Computed values

| Compound | Space group | System | Theory | Remark | Result | measured |
|---|---|---|---|---|---|---|
| BeSnO2 | I-42d | - | PBEsol | - | electron effective mass m* 0.46 mₑ | - |
| SnGeSi4 | P3m1 | - | PBEsol | doubtful: the gap is so narrow that the bands may be crossed or inverted | computed band gap 0.1 eV | - |
| Cu2AlGaO4 | P-3m1 | - | PBEsol | without LO-TO splitting | highest-frequency Γ mode without LO–TO splitting 775 cm⁻¹ | - |
| InSbAlAs3 | Imm2 | - | PBEsol | - | density of states N(E) averaged over approximately EF ± 0.2 eV 0.310 states/eV per atom | - |
| ZnS | P3m1 | - | r2SCAN | - | atomic volume 20 Å^3/atom | ZnS (4-layer polytype, P63mc): volume = 19.81 Å³/atom (diffraction) |
| alpha-LiBi | - | - | PBEsol | without LO-TO splitting | highest-frequency Γ mode without LO–TO splitting 270 cm⁻¹ | - |
| NaLi2 | Fd-3m | at 2.5 GPa | PBE | - | density of states N(E) averaged over approximately EF ± 0.2 eV 0.456 states/eV per atom | - |
| BiSbSe2Te | R3m | -2% uniaxial strain along [1-100] | PBE+D3(BJ) | - | computed band gap 0.2 eV | unstrained BiSbSe2Te (phase not stated): band gap = 0.3 eV (single crystal, approximate, bulk gap of topological insulator) |
| LiBaAs | P-6m2 | +2.4% biaxial strain in the (0001) plane | GW (G0W0@PBEsol) | - | computed direct band gap 0.994 eV | - |
| Y2CdSe4 | P3m1 | at 1.5 GPa | HSE06 | - | computed band gap 0.9 eV | - |
| SnSi4Ge5 | Cm | - | GFN1-xTB (tight binding) | without LO-TO splitting | highest-frequency Γ mode without LO–TO splitting 345 cm⁻¹ | - |
| α-Si3N4 | - | -0.75% biaxial strain in the (0001) plane | GFN1-xTB (tight binding) | - | strain energy Es 1.424 meV per atom; average in-plane stress (σxx + σyy)/2 (tensile > 0) -2.639 GPa | - |
| Mn2SeTe | P-6m2 | - | PBE | - | maximum local spin moment 3.888 μ_B | - |
| Cd2HgS2Se | P3m1 | at 1 GPa | AM05 | - | atomic volume 26 Å^3/atom | - |
| In3AlP2N2 | Imm2 | - | PET-MAD-S 1.6 (machine-learned potential) | - | E − E(Amm2 ordering) -6.986 meV per atom | - |
| L12 YAl3 | - | - | LDA | - | density of states N(E) averaged over approximately EF ± 0.2 eV 0.297 states/eV per atom; ⟨vF⟩ 8.087 10⁵ m/s | - |
| PbSi4C5 | P3m1 | - | PBE | - | crystallographic density Dx 5.277 g/cm³; average nearest-neighbor distance 1.915 Å; cell length a 3.215 Å; unit cell dimension c 13.35 Å; mean distance d_avg of the 4 nearest atoms from the Pb site 2.188 Å | - |
| CoPdSi2 | Pmc2_1 | - | PBEsol | - | density of states N(E) averaged over approximately EF ± 0.2 eV 0.283 states/eV per atom | - |
| Fe4Co3Pd | Cmmm | - | EAM (force field) | - | G_VRH 65.81 GPa; VRH Young's modulus 176.6 GPa; ν (Hill average) 0.341; longitudinal sound velocity vl (polycrystalline) 5.529 km s⁻¹; transverse wave speed cT in a polycrystalline solid 2.713 km s⁻¹; Debye temperature (elastic) 398.9 K | - |
| Hf2WNbO8 | Cmmm | - | LDA | - | atomic volume 12 Å^3/atom | - |
| InS | P6_3/mmc | on the lattice of InSe | MACE-MPA-0+D3(BJ) (machine-learned potential) | - | elastic stiffness coefficient c44 4.89 GPa; ν (Hill average) 0.094 | - |
| GaAlB2N4 | Amm2 | +1% uniaxial strain along [100] | vdW-DF-cx | - | directional harmonic mean hole mass ⟨1/mh*⟩⁻¹ 0.639 mₑ; strain energy Es 1.226 meV per atom; uniaxial stress σ (positive in tension) 4.685 GPa | - |
| BaSrHf2O6 | I-42m | - | PBEsol | - | atomic volume 14 Å^3/atom | - |
| HfZrSe4 | P-4m2 | - | PET-OMAD-S (machine-learned potential) | - | atomic volume 23 Å^3/atom | - |